tetragonal tin(II) oxide by r2SCAN+rVV10 -> volume 17.1 Å³ per atom [expt.: volume = 17.46 Å³/atom (diffraction)]
ordered PtGe0.125Si0.875 [Pm], ε_biax = +2.4% in the (001) plane, all other strains zero by vdW-DF-cx -> calculated band gap 0.00 eV
Y2GeSiO7 [Cm], +1% (001) biaxial strain by WC -> mean electron mass 0.47 electron masses
MnCd3As2I2 [P3m1], non-spin-polarized by r2SCAN meta-GGA (remark: doubtful: it includes the strain energy of another functional's geometry) -> energy relative to the ferromagnetic start 3414 meV per Mn atom
ordered Si0.5Ge0.5O2 [P1], under 2 GPa by DFT (PBE) (remark: doubtful) -> hole mass (harmonic mean over directions) 3.194 m_e
alpha-lithium iodate by MACE-MPA-0 (machine-learned potential) -> energy of formation -1.17 eV per atom [expt.: formation enthalpy = -120.31 kcal/mol (298 K)]
NiCoHfSi2 [I-4m2], under uniaxial strain of +1% in the [110] direction, other dimensions fixed by DFT (PBEsol) -> mean distance to the nearest neighbour 2.361 Å, shortest distance from Hf to its first shell of neighbours 2.851 Å, longest distance from Hf to its first shell of neighbours 3.038 Å
zincblende gallium mononitride [F-43m], +1.2% (110) biaxial strain by GFN1-xTB (tight binding) -> lowest optical phonon at the zone centre (negative if imaginary) 393.8 cm⁻¹
ordered Ga0.8In0.2As [R3m] by GFN1-xTB (tight binding) -> elastic constant C44 22.19 GPa
Sr3SeTe2 [P-6m2], lattice fixed to that of Ca3SeTe2 by DFT (PBEsol) -> mean electron mass 0.40 electron masses
Sc2InGaAl2N6 [C2], at 4 GPa by DFT (PBEsol) -> lattice constant a 5.315 Å, lattice constant b 9.113 Å, lattice constant c 5.311 Å, density 5.668 g/cm³, mean distance to the nearest neighbour 2.079 Å, shortest distance from Ga to its first shell of neighbours 2.071 Å
Zr2SrCaO6 [Cmmm] by DFT (PBEsol) -> volume 13.4 Å³ per atom
Sn3MgO4 [Cm], ε_[001] = -1.2%, uniaxial by SevenNet-l3i5+D3(BJ) (machine-learned potential) (remark: doubtful: it relaxed to a cell whose proportions differ from the given one's by over 8%) -> volume 15.3 Å³ per atom
Hg3BeO4 [I-42m] by AM05 (remark: doubtful: it includes the strain energy of another functional's geometry) -> energy of formation -0.72 eV per atom
NiPtCoFe [Pmmm] by PW91 -> net moment 1.44 μB per atom [expt.: NiPtCoFe (alloy, Fm-3m): saturation moment per atom = 1.452 μB (50 K, isothermal magnetization)]
SnMn3 [P63/mmc], +0.5% (0001) biaxial strain by DFT (PBEsol) -> strain normal to the (0001) plane -0.279 %
Nb3Co3GeSi2 [P-6] by DFT (PBEsol) -> density of states within about 0.2 eV of the Fermi level 0.831 states/eV per atom, spin polarisation near the Fermi level -10.39 %, largest spin moment on one atom 0.318 μB
bcc elemental sodium by AM05 -> density of states within about 0.2 eV of the Fermi level 0.463 states/eV per atom, mean Fermi velocity 10.55 10⁵ m/s, Drude plasma energy (mean over directions) 6.018 eV, resistivity times mean free path, ρλ (mean over directions) 14.01 10⁻¹⁶ Ω m² [expt.: plasma energy = 5.91 eV (from optical plasma edge, core polarisation neglected)]
AlBN2 [Pmmn] by rev-vdW-DF2 -> calculated band gap 3.39 eV
hafnium oxysulfide [F-43m] by DFT (PBE) -> density 7.913 g/cm³, mean distance to the nearest neighbour 2.490 Å, lattice constant a 5.751 Å, mean distance from the Hf site to its 8 nearest neighbours 2.490 Å
In3AlP4 [P-4m2] by GFN1-xTB (tight binding) -> volume 25.1 Å³ per atom
AlTa3C [Pm-3m] by DFT-LDA -> calculated band gap 0.00 eV
Zn2YLaCs2Te6 [C2/m] by DFT (PBE) -> lattice constant a 17.29 Å, lattice constant b 4.518 Å, lattice constant c 11.99 Å, density 4.927 g/cm³, mean distance to the nearest neighbour 2.977 Å, β of the conventional cell 90.61 °
Pd2Si [Pnnm] by AM05 (remark: doubtful: it includes the strain energy of another functional's geometry) -> energy of formation -0.49 eV per atom [expt.: Pd2Si (P-62m): formation enthalpy = -240 kJ/mol (298 K)]
MgSiO3 [Pbcn] by rigid-ion Morse (force field) -> volume 11.0 Å³ per atom [expt.: volume = 10.76 Å³/atom (298 K, diffraction)]
BiPb2InO6 [Fm-3m] by DFT (PBE) -> lowest optical phonon at the zone centre (negative if imaginary) -217.2 cm⁻¹
ZnSiN2 [R3m], -2.25% uniaxial strain along [11-20] by PET-OMAD-S (machine-learned potential) -> volume 10.4 Å³ per atom
Al6NiCu2Ru3 [Cmmm], under uniaxial strain of -3.6% in the [010] direction, other dimensions fixed by DFT (PBEsol) -> density of states within about 0.4 eV of the Fermi level 0.308 states/eV per atom, energy relative to the unstrained cell 19.24 meV/atom, uniaxial stress, positive in tension -13.64 GPa
2H-tungsten(IV) selenide [P63/mmc], -1.6% (0001) biaxial strain by GFN1-xTB (tight binding) -> volume 18.3 Å³ per atom [expt.: unstrained WSe2 (P63/mmc): volume = 20.26 Å³/atom (diffraction)]
PbAu2P2 [Cmcm], +0.75% (001) biaxial strain by DFT (PBEsol) -> longest distance from Pb to its first shell of neighbours 3.272 Å, strain normal to the (001) plane -0.427 %
Ti2PbSrO6 [P4/mmm], lattice fixed to that of SrCaTi2O6 by HSE03 -> calculated band gap 3.00 eV [expt.: Pb0.5Sr0.5TiO3 (alloy): optical gap = 3.55 eV (film)]
rock-salt NaBr [Fm-3m], -2.4% biaxial strain in the (001) plane by CHGNet 0.3.0 (machine-learned potential) -> energy relative to the unstrained cell 3.885 meV/atom, mean in-plane stress, positive in tension -1.013 GPa